Computed values

Pb3Sc5 (space group P6_3/mcm) by vdW-DF2 => heat of formation -0.3 eV atom⁻¹ [expt.: formation enthalpy -490 kJ/mol (give or take 0.03, by direct synthesis calorimetry)]
CeB4 (space group P4/mbm) by r2SCAN+rVV10 => heat of formation -0.7 eV atom⁻¹
AuHf2 (space group I4/mmm) by B3LYP => heat of formation -0.5 eV atom⁻¹
ZnSnSb2 (space group I-42d) by DFT (PBEsol) => heat of formation 0.0 eV atom⁻¹
Cd3Cs2Te4 (space group Ibam) by r2SCAN+rVV10 => heat of formation -0.9 eV atom⁻¹
monoclinic KClO3 (space group P2_1/m) by DFT (PBE) => heat of formation -0.7 eV atom⁻¹ [expt.: formation enthalpy -93.5 kcal/mol (monoclinic, 298 K)]
1T-ZrSe2 (space group P-3m1) by r2SCANh => heat of formation -1.6 eV atom⁻¹
Nb5Si3 (space group I4/mcm) by r2SCAN+D4 => heat of formation -0.8 eV atom⁻¹ [expt.: formation enthalpy -486 kJ/mol (298 K)]
Nb4AlC3 (space group P63/mmc) by HSE06+D3 => heat of formation -0.7 eV atom⁻¹
tetragonal TlSe by DFT (PBE) => heat of formation -0.3 eV atom⁻¹ [expt.: formation enthalpy -61.1 kJ/mol (tetragonal, 298 K)]
corundum-type Ti2O3 (space group R-3c) by DFT (PBEsol) => heat of formation -3.0 eV atom⁻¹ [expt.: formation enthalpy -1570 kJ/mol (298 K)]
Pb5S2I6 (space group C2/m) by revPBE (remark: it relaxed far from the starting structure) => heat of formation -0.6 eV atom⁻¹
Ni3Ti-type Pd3Zr by vdW-DF-cx => heat of formation -0.9 eV atom⁻¹ [expt.: formation enthalpy -337.6 kJ/mol, or -0.8747 eV/atom (powder, direct synthesis calorimetry)]
tetragonal Mo5Si3 (space group I4/mcm) by optB86b-vdW => heat of formation -0.4 eV atom⁻¹ [expt.: formation enthalpy -285 kJ/mol (298 K)]
FeGdO3 perovskite by HSEsol => heat of formation -2.8 eV atom⁻¹ [expt.: formation enthalpy -1370 kJ/mol (compiled experimental thermochemistry)]
ZrSiS (space group P4/nmm) by optB88-vdW => heat of formation -1.3 eV atom⁻¹
MoF5 (space group C2/m) by HSE06+D3 (remark: D3 may have made this false) => heat of formation -2.5 eV atom⁻¹ [expt.: formation enthalpy -1387 kJ/mol, or -2.396 eV/atom (alkaline hydrolysis calorimetry)]
Mo2Ag2O7 (space group P-1) by PBE0 (remark: it relaxed far from the starting structure) => heat of formation -1.4 eV atom⁻¹
tetragonal VEuO4 (space group I4_1/amd) by rev-vdW-DF2 => heat of formation -2.9 eV atom⁻¹
ottemannite Sn2S3 by HSE06+D3 => heat of formation -0.5 eV atom⁻¹ [expt.: formation enthalpy -263.59 kJ/mol (298 K)]
Pt2Er (space group Fd-3m) by HSE06+D3 => heat of formation -1.2 eV atom⁻¹ [expt.: formation enthalpy -323.3 kJ/mol, or -1.117 eV/atom (powder, direct synthesis calorimetry)]
SnBaS2 (space group P2_1/c) by r2SCAN meta-GGA => heat of formation -1.5 eV atom⁻¹
cubic ZrO2 (space group Fm-3m) by HSE06+D3 => heat of formation -3.6 eV atom⁻¹ [expt.: ZrO2 (phase not stated): formation enthalpy -1100.6 kJ/mol, or -3.8023 eV/atom (298 K)]
KSbSe2 (space group P-1) by DFT (PBEsol) => heat of formation -0.7 eV atom⁻¹